Calculated properties

Compound; Space group; Case; experiment; Method; Average volume per atom [Å3/atom]
Ge₃Te₂Se; P-3m1; -; -; r2SCAN; 25.0
HoO₂H₂Br; P2₁/m; -; -; HSE06+D3; 12.1
Cu2MgSnS4; I-42m; -; -; r2SCAN; 20.6
SnLa₂O₂S₃; Pnma; -; -; r²SCAN+rVV10; 20.4
ordered BaHf₀.₁₈₇₅Zr₀.₀₆₂₅Ti₀.₇₅O₃; I4mm; -; -; HSE06; 13.2
VIr₂Ti₆Sr₇O₂₄; P1; -; -; HSE06; 11.8
ordered InSb₀.₀₆₂₅As₀.₉₃₇₅; I-43m; -; -; r²SCAN+rVV10; 28.5
NbRb₇As₄; Pmn2₁; -; volume 36.18 Å³/atom (diffraction); r²SCAN+rVV10; 35.4
ZrScSb; P4/nmm; spin-paired calculation; -; r2SCAN; 23.2
Pb₃La₂Ca₃; P6₃/mcm; -; -; r2SCAN; 35.1
Al₂Fe₃Y; Cmmm; -; -; r2SCAN; 16.0
Nb₅₄C; P4/mmm; spin-paired calculation; -; r2SCAN; 17.9
LaGe₃; Cmcm; -; -; r²SCAN+rVV10; 22.9
Bi₂SnSr₂; Immm; -; -; r2SCAN; 34.8
ordered PbTe₀.₈Se₀.₂; R-3m; -; -; vdW-DF-cx; 32.7
Mg6GaSn2; Immm; -; -; r2SCAN; 24.5